Simulation summary

- Ti6GaSn2 (P-62m): DFT-r2SCAN maximum sphere-projected spin moment 0.58 μ_B
- SrBiRuO6 (No. 163): DFT-r2SCAN maximum sphere-projected spin moment 1.46 μ_B
- La3Mn2Ge7 (No. 65): DFT-r2SCAN maximum sphere-projected spin moment 3.17 μ_B
- Rb3Nb2Br9 (P63/mmc): r²SCAN+rVV10 maximum sphere-projected spin moment 0.59 μ_B, energy of the lowest competing magnetic order relative to the lowest altermagnetic order -169 meV per magnetic atom
- V3Ni12Ga (No. 123): DFT-r2SCAN maximum sphere-projected spin moment 1.10 μ_B
- SrWF6 (No. 2): r²SCAN+U maximum sphere-projected spin moment 0.92 μ_B
- Cu2Cr3NbS8 (No. 53): DFT-r2SCAN maximum sphere-projected spin moment 2.73 μ_B, energy of the lowest competing magnetic order relative to the lowest altermagnetic order -9.6 meV per magnetic atom
- TiPdAg2 (No. 99): DFT-r2SCAN maximum sphere-projected spin moment 0.69 μ_B
- Ba2FeWO6 (Immm): r²SCAN+U maximum sphere-projected spin moment 3.51 μ_B; vs measured: Ba2FeWO6 (I4/m): ordered moment = 3.49 μB (for Fe, 10 K, neutron powder diffraction)
- Rh2MnSi (P4/mmm): DFT-r2SCAN maximum sphere-projected spin moment 4.06 μ_B
- Sr2Co2O5 (C2): r²SCAN+U maximum sphere-projected spin moment 2.69 μ_B, average spin splitting in the highest 1 eV of occupied states 0.070 eV, average spin splitting in the lowest 1 eV of unoccupied states 0.084 eV, energy of the lowest competing magnetic order relative to the lowest altermagnetic order 7.1 meV per magnetic atom; vs measured: SrCoO2.5 (Ima2): ordered moment = 3.12 μB (for Co, give or take 0.13, the larger of two, on the octahedral site, at 10 K, by neutron diffraction, on a powder)
- Sc2MnGa8 (No. 123): DFT-r2SCAN maximum sphere-projected spin moment 2.88 μ_B